First-principles data

| Formula | Space group | System | Functional | Remark | Result | experiment |
|---|---|---|---|---|---|---|
| Zr4CN3 | Cmmm, #65 | - | DFT-PBEsol | - | density of electronic states g(E) within roughly 0.2 eV on either side of the Fermi level 0.289 states/eV per atom | - |
| Pt2Si3 | P63/mmc | +1.6% biaxial strain in the (0001) plane | MACE-MPA-0 (machine-learned potential) | - | average volume per atom 16 A^3/atom | - |
| AlGa6P3As4 | R3m, #160 | - | GFN1-xTB (tight binding) | - | elastic stiffness constant C44 29.45 GPa; polycrystalline Poisson's ratio ν (Hill average) 0.275; Vickers hardness HV from an empirical formula 4.973 GPa; speed of sound (longitudinal, polycrystalline) 4.957 km/s; speed of sound (shear waves, polycrystal) 2.760 km/s; Debye temperature ΘD from the average sound velocity 321.8 K | - |
| RuSe2 | Pa-3 | - | HSEsol | - | theoretical band-gap energy 1.1 eV | optical gap 1.0 eV (298 K) |
| ZnSnSSe | - | two-dimensional crystal, -1% in-plane uniaxial strain perpendicular to the shortest lattice vector | DFT-PBEsol | - | E(ε) − E(0) 0.145 meV atom⁻¹; uniaxial stress (tension positive) -0.069 N/m | - |
| Sn2SiGe3 | Cm, #8 | under uniaxial strain of +0.5% in the [010] direction | MS2 | - | theoretical band-gap energy 0.0 eV | - |
| AlB2-type vanadium diboride | - | - | WC | - | average volume per atom 8 A^3/atom | volume 7.82 Å³/atom (diffraction) |
| Cd4SSe2Te | Pmm2 | -1% uniaxial strain along [010] | Stillinger-Weber (force field) | - | average volume per atom 28 A^3/atom | - |
| Ba3SeTe2 | P-6m2, #187 | - | DFT-PBE | - | min. optical phonon freq. at Γ (imag. as negative) 38.68 1/cm | - |
| Ni | I4/mmm | - | DFT-PBE | doubtful | average volume per atom 11 A^3/atom | Ni (Fm-3m): volume 10.94 Å³/atom (diffraction) |
| FeNaKF4 | I4mm, #107 | at 3 GPa | DFT-PBEsol | - | theoretical band-gap energy 0.3 eV | - |
| ordered AlP0.5As0.5 | R3m, #160 | biaxially strained by -2.4% in the (0001) plane | DFT-PBE | - | theoretical band-gap energy 1.1 eV | - |
| Bi3Sb3Se4S2 | P3m1, #156 | - | DFT-r2SCAN | - | density of electronic states g(E) within roughly 0.4 eV on either side of the Fermi level 0.129 states/eV per atom | - |
| GeSi11 | C2 | +2.25% shear strain between [100] and [010] | DFT (LDA) | doubtful: the gap is so narrow that the bands may be inverted | electron effective mass m* 0.34 m_0 | - |
| ZrPtS4 | P2/m | -1% biaxial strain in the (100) plane | GW (G0W0 from PBE) | - | theoretical lowest direct band-gap energy E_dir 1.320 eV | - |
| AlBN2 | P-4m2, #115 | applied [100]–[001] shear of +2.4% | DFT-PBEsol | - | E(ε) − E(0) 3.087 meV atom⁻¹; shear stress σs 5.100 GPa | - |